Compound, Space group, Case, Functional, Result, observed
NaLa2(CO3)3F, "P-6m2, hexagonal", -, r²SCAN, enthalpy of formation -2.55 eV/atom, -
4H-SrMnO3, "P6_3/mmc, hexagonal", -, r2SCAN+U+rVV10, density 5.49 g/cm^3; formation energy with respect to competing phases -41 meV per atom, -
Na6MnO4, P63mc, -, PBEsol+DMFT at 600 K, magnetic-ion share of the DOS at whichever edge of that gap has the smaller share 1 %, -
CsCu2VS4, "Ama2, orthorhombic", -, r2SCAN+rVV10, total magnetic moment per atom 0.00 μB/atom, -
ZrVSi, "P4/nmm, tetragonal", -, PBE, mean atomic volume 16.4 Å^3/atom, volume = 16.41 Å³/atom (diffraction)
LaCrSe2Cl, "Cmcm, orthorhombic", -, r²SCAN, maximum altermagnetic spin splitting 0.06 eV; average altermagnetic (AM) splitting of opposite-spin bands 0.009 eV; energy of the lowest non-altermagnetic order relative to the lowest altermagnetic order 0.9 meV per magnetic atom, -
Mn(OH)Br, "P6_3mc, hexagonal", -, r2SCAN+rVV10, mean atomic volume 14.4 Å^3/atom, -
CoCr5O9, "P-1, triclinic", -, r2SCANh, calculated band gap 3.17 eV, -
full-Heusler Co2FeGa, -, -, r²SCAN, bulk modulus K 203 GPa, -
LuPtSn, "P-62m, hexagonal", -, r²SCAN, enthalpy of formation -1.13 eV/atom, -
Tl2CaGeTe4, "I-42m, tetragonal", -, r2SCAN+rVV10, density 6.57 g/cm^3; cohesive energy 3.24 eV/atom, -
Li4NiFe3O8, Cm, -, r2SCAN+U, "largest atomic magnetic moment 3.71 μB; magnetisation μ0M 0.00 T; lowest energy among non-FM spin configurations, referenced to FM -242 meV per magnetic atom", -
LaPdO3, R-3c, "double counting: following, kelvin: 600", "PBEsol+DMFT at 600 K, paramagnetic", gap in the paramagnetic DMFT spectral function 0.0 eV; DMFT mass renormalization 1.4; DMFT-calculated electronic heat capacity coefficient per f.u. 6.3 mJ/(mol K²); largest screened local moment along one axis from paramagnetic DMFT 0.2 μB; largest DMFT instantaneous on-site magnetic moment (z component) 1.18 μB, -
Pd7Ag2Hg3Te4, "P2/m, monoclinic", -, r2SCAN+rVV10, bulk modulus K 116 GPa, -
AgGaSiSe4, "I-4, tetragonal", -, HSE06, calculated smallest valence-to-conduction band separation at the same k-point 2.92 eV, -
Sc2Rh3Ge, P63/mmc, -, r²SCAN, mean atomic volume 16.1 Å^3/atom, -
defect chalcopyrite CdGa2Se4, "I-4, tetragonal", -, HSE06, calculated smallest valence-to-conduction band separation at the same k-point 2.38 eV; density 5.11 g/cm^3; formation energy with respect to competing phases -20 meV per atom, "smallest direct gap = 2.41 eV (optical absorption), density = 5.32 g/cm³ (defect chalcopyrite)"
BaRhAs, "P2_13, cubic", -, r²SCAN, density 6.99 g/cm^3; formation energy with respect to competing phases -77 meV per atom; cohesive energy 4.48 eV/atom; DOS at the Fermi level 0.27 per eV per atom, -
Li2GaAlTe4, "I-4, tetragonal", -, HSE06, calculated smallest valence-to-conduction band separation at the same k-point 2.90 eV, -
SrLaCuFeO5, P4mm, -, r2SCAN+U, enthalpy of formation -2.44 eV/atom, -
LaZnNTe, "Pna2_1, orthorhombic", -, an optimally tuned hybrid with spin-orbit coupling, calculated band gap 2.32 eV, -
ScNb2B4, "Immm, orthorhombic", -, r²SCAN, enthalpy of formation -0.87 eV/atom, -
Li2InGaTe4, "I-42m, tetragonal", -, HSEsol, calculated band gap 1.60 eV, -
HfNiSi, Pnma, -, PBEsol, density 10.31 g/cm^3; DOS at the Fermi level 0.15 per eV per atom, -
Mn2CrCl6, Pnnm, transition: Néel, "r2SCAN+U fit to orders, mean field", mean-field Néel temperature T_N from energy mapping 97 K, -
CoCr5S8, "I-4m2, tetragonal", -, r²SCAN, "lowest energy among non-FM spin configurations, referenced to FM -47 meV per magnetic atom", -
NbRhSn, P63/mmc, -, PBE, enthalpy of formation -0.36 eV/atom, -
YAu6In, P4/mmm, -, PBE, bulk modulus K 102 GPa, -
BaCrHO2, P4/mmm, -, r²SCAN, enthalpy of formation -2.05 eV/atom, -
Ca3Fe2O5Cl2, "I4/mmm, tetragonal", element: Fe, PBEsol+U+V, average linear-response Hubbard U 6.41 eV; average intersite interaction V with the ligands from linear-response theory 1.21 eV; d-state share of the valence band edge calculated with PBEsol+U+V 15 %, -
Pt5SnSi, P4/mmm, -, r²SCAN, bulk modulus K 224 GPa, -
PmPd2Bi, "Fm-3m, cubic", -, r²SCAN, density 11.07 g/cm^3; formation energy with respect to competing phases 111 meV per atom; DOS at the Fermi level 0.30 per eV per atom, -